Calculations on Cs$_{5}$AuAs$_{2}$ in R$\bar{3}$m with DFT (PBEsol) yield a lowest q = 0 optical phonon frequency ν$_{opt}$ (minus sign if imaginary) of 30.00 cm^-1.
With vdW-DF2, we obtain for bismuth oxyselenide in I4/mmm (+0.75% shear strain between [001] and [100]) (remark: doubtful: the gap is so narrow that the bands may be inverted) a directionally averaged hole effective mass (harmonic mean) of 0.559 m0. Experiment gives unstrained Bi2O2Se (I4/mmm) a hole mass of 0.3 m_e (single crystal, transverse, ARPES).
Calculations on BaSnScNbO$_{6}$ in R3m with DFT (PBEsol) yield an effective mass of electrons of 0.99 m0.
Calculations on HfCoNiSi$_{3}$ in R3m (+1.5% biaxial strain in the (0001) plane) with vdW-DF yield a DOS near E$_{F}$ (about ±0.2 eV) of 0.367 states/eV per atom.
With GLLB-SC, we obtain for CdClI in P2$_{1}$/m (+2.4% uniaxial strain along [001]) a calculated bandgap energy of 3.8 eV.
With r2SCAN meta-GGA, we obtain for Nb$_{3}$Ru in Pm$\bar{3}$n (+1% uniaxial strain along [111], other dimensions held) a DOS near E$_{F}$ (about ±0.2 eV) of 0.672 states/eV per atom, a strain energy per atom of 1.550 meV/atom and a uniaxial stress σ (positive in tension) of 2.877 GPa.
With r2SCAN meta-GGA, we obtain for Mn$_{2}$Rh$_{3}$Ge in P$\bar{3}$m1 (at 6 GPa) a transverse elastic wave velocity in the polycrystal of 3.253 km/s and a Debye temperature (elastic) of 455.1 K.
Calculations on Sr3SiO in Imma (+1% biaxial strain in the (100) plane) with HSE06 hybrid DFT yield a longest Si–X distance (X = first-shell neighbor) of 4.034 Å and a lattice strain Δd/d$_{0}$ of the (100) planes of -0.439 %.
Calculations on Ag$_{8}$Si in I4/mmm with r2SCAN meta-GGA yield a volumetric mass density of 9.677 g/cm3, an average nearest-neighbor distance ⟨d$_{NN}$⟩ of 2.851 Å, a lattice constant a of 8.647 Å, a length of lattice vector c of 4.090 Å and a ⟨d⟩ from the Ag site to its 12 NNs of 2.888 Å.
Calculations on thallium nitrite in P3$_{1}$21 with SG4 yield an effective mass of electrons of 1.04 m0.
Calculations on silver dimolybdate in P$\bar{1}$ (-1% biaxial strain in the (100) plane) with DFT (PBEsol) yield a V/N of 13 A^3/atom. Experimentally, unstrained Ag2Mo2O7 (P-1) has a volume of 13.36 Å³/atom (diffraction).
Calculations on Hf$_{4}$N$_{3}$ in R$\bar{3}$m (-3% biaxial strain in the (0001) plane) with r2SCAN meta-GGA yield a calculated bandgap energy of 0.0 eV.
Calculations on Ni$_{2}$Mo in P6$_{3}$/mmc with SevenNet-0 (machine-learned potential) (remark: without LO-TO splitting) yield a highest optical phonon frequency at Γ of 402 cm^-1.
Calculations on Ti4VC2N3 in R3m with DFT (PBEsol) yield a V/N of 9 A^3/atom.
With r2SCAN+D3(BJ), we obtain for VCdI$_{4}$ in C2/m an effective mass of electrons of 0.46 m0.
With PET-MAD-S 1.6 (machine-learned potential), we obtain for PbSi$_{4}$C$_{4}$Sn in Cm a formation enthalpy of 0.5 eV per atom.
With r2SCAN+D3(BJ), we obtain for rhenium hexafluoride in R$\bar{3}$ a V/N of 14 A^3/atom.
Calculations on VGaF$_{3}$ in Pm$\bar{3}$m (+2% biaxial strain in the (001) plane, other dimensions held) with r2SCAN meta-GGA yield a calculated bandgap energy of 0.4 eV.
With SG4, we obtain for Li$_{2}$CdSiSe$_{2}$Te$_{2}$ in Fmm2 a formation enthalpy of -0.6 eV per atom.
With BEEF-vdW, we obtain for C$_{4}$H$_{12}$Br$_{6}$O$_{4}$Ta$_{2}$ in P$\bar{1}$ (-4.5% biaxial strain in the (001) plane) a calculated bandgap energy of 2.6 eV.
Calculations on Sn$_{2}$PtS$_{6}$ in C2/m (-1.5% biaxial strain in the (001) plane, other dimensions held) with r2SCAN+D3(BJ) yield a strain energy per atom of 3.953 meV/atom and an average in-plane stress (tensile positive) of -1.913 GPa.
Calculations on monteponite (cadmium oxide) with PET-OMat-S (machine-learned potential) yield a V/N of 14 A^3/atom. In experiments on it, the volume is 12.95 Å³/atom (diffraction).
Calculations on CsCaBi in P4/nmm (at 3 GPa) with SG4 yield a V/N of 39 A^3/atom.
With DFT-LDA, we obtain for MgHg2S2Se in Cmc21 (remark: doubtful: it includes the strain energy of another functional's geometry) a formation enthalpy of -0.7 eV per atom.
With LAK, we obtain for A15 Mo$_{3}$Ge in Pm$\bar{3}$n a DOS near E$_{F}$ (about ±0.2 eV) of 0.481 states/eV per atom.
With HSE06 hybrid DFT, we obtain for Ba$_{2}$TlNbO$_{6}$ in I4/m a calculated direct band gap of 3.874 eV.
With EAM (force field), we obtain for FeCo3Ni2 in Cmmm a VRH shear modulus G of 62.52 GPa, a Young's modulus (Voigt–Reuss–Hill average) of 166.9 GPa, a ν$_{VRH}$ of 0.334, a polycrystalline longitudinal sound velocity of 5.374 km/s, a transverse elastic wave velocity in the polycrystal of 2.680 km/s and a Debye temperature (elastic) of 401.0 K.
Calculations on Nb$_{8}$Al in C2/m with SevenNet-0 (machine-learned potential) yield a V/N of 18 A^3/atom.
With LAK, we obtain for a sheet of Sb2SeS2 (+3% biaxial strain in its plane) an effective mass of electrons of 0.27 m0.
Calculations on SrHg$_{2}$Ga$_{2}$ in P4/nmm with r2SCAN meta-GGA (remark: doubtful) yield a DOS near E$_{F}$ (about ±0.2 eV) of 0.323 states/eV per atom.
With r2SCAN meta-GGA, we obtain for Cu$_{3}$AsS$_{4}$ in Pc a reflectivity R(λ = 589 nm) of 16.54 %, a real refractive index (589 nm) of 2.233, an absorption index k at 589 nm of 0.500, a real refractive index (193 nm) of 2.332 and an absorption index k at 193 nm of 1.625. In the lab, Cu3AsS4 (enargite, Pmn21) shows a refractive index of 2.82 (least principal value).
With DFT-LDA, we obtain for Ga7AlTeSe7 in P3m1 a calculated bandgap energy of 0.5 eV.